Calculations on a hexagonal La3MgAlS7(10-10) slab (P63) (top layer S, then S and La, from the bulk band edges) with r2SCAN yield an electron affinity (EA) of 3.3 eV.
With PBE0, we obtain for a Cu–C defect pair (Cu_{i}–C_{Si}) in alpha-quartz silicon(IV) oxide (P3221) (remark: the host may rearrange around C_Si–Cu_i(-1); C_Si–Cu_i(-2) can rearrange into a lower defect; the host may rearrange around C_Si–Cu_i(-2); some electrons of C_Si–Cu_i(-2) may be the host's own; C_Si–Cu_i can rearrange into a lower defect) a (−1/−2) thermodynamic transition level above the valence band edge of 7.96 eV.
With r2SCAN+rVV10, we obtain for a tetragonal Ba5Sb3F(001) slab (I4/mcm) (top layer half a plane of SbF, then 2 Ba) a position of filled surface states above the valence band edge of 0.11 eV and a mean of the two principal surface stresses (tension positive) of -0.6 N/m.
With r2SCAN, we obtain for a N–Al defect pair (NO–AlZn) in monoclinic InGaZnO4 (indium gallium zinc oxide) (P2/m) (atomically ordered alloy) (remark: Al_Zn–N_O(+5) has rearranged away from the named sites; Al_Zn–N_O(+5) may not be converged; the host may rearrange around Al_Zn–N_O(+5); N_O(+4) may not be converged) a binding energy (Al_{Zn} (q = +1) + N_{O} (q = +4) ⇌ (Al_{Zn}-N_{O}) (q = +5), isolated defects minus complex) of -1.99 eV.
With r2SCAN, we obtain for an orthorhombic lanthanum dititanate(100) slab (Cmc21) (top layer La2Ti2O7, then La2Ti2O7) a position of filled surface states above the valence band edge of 0.29 eV and a mean of the two principal surface stresses (tension positive) of 1.1 N/m.
Calculations on a Ba atom occupying a Cs lattice site (BaCs) in trigonal Cs2ZrF6 (caesium hexafluorozirconate) (P-3m1) with r2SCAN with HSE06 band edges (remark: further charges may be stable) yield a zero-phonon line for hole capture in charge state 0 of 7.11 eV, a lattice relaxation energy for hole capture by the 0 charge state of 1.59 eV, an average phonon energy for hole capture in charge state 0 of 48 meV, a lower bound on the Huang–Rhys factor S for hole capture in charge state 0 of 33.1, a classical energy barrier for hole capture by multiphonon emission at charge 0 of 4.79 eV and a luminescence band maximum for radiative capture of a hole by the defect with charge 0 of 5.52 eV.
With r2SCAN, we obtain for the (100) surface of CaCN2 (Pnma) (ending in N over Ca) a surface energy per unit area of 0.5 J/m2.
Calculations on a monoclinic Mg4NiO5(31-2) slab (C2/m) (top layer Mg4NiO5, then Mg4NiO5) with r2SCAN+U yield a surface energy per unit area of 1.1 J/m2.
Calculations on vacancy-mediated C diffusion on the O sublattice in In2O3 (indium sesquioxide) (bixbyite, neutral) with r2SCAN (remark: r2SCAN's barrier changed by -0.36 eV from the smaller supercell to the larger, so it may not be converged in the cell's size; this method missed its lab check) yield an activation energy for migration at least along [1 1 1] of 1.94 eV.
With DD-RSH-CAM, we obtain for a Mg atom occupying an Y lattice site (MgY) in rhombohedral La3YO6 (R-3) (Wyckoff position 3a (0, 0, 0)) a (+1/−1) thermodynamic transition level above the valence band edge of 2.05 eV and a (+1/−1) thermodynamic transition level below the conduction band edge of 4.65 eV.
With r2SCAN, we obtain for MgTa2O6 (P42/mnm) a volume per atom of 11 Å^3/atom. As measured, it has a volume of 11.38 Å³/atom (diffraction).
With r2SCAN, we obtain for a rhombohedral LaIr3(10-11) slab (R-3m) (top layer half a plane of La, then Ir) a work function of 3.0 eV.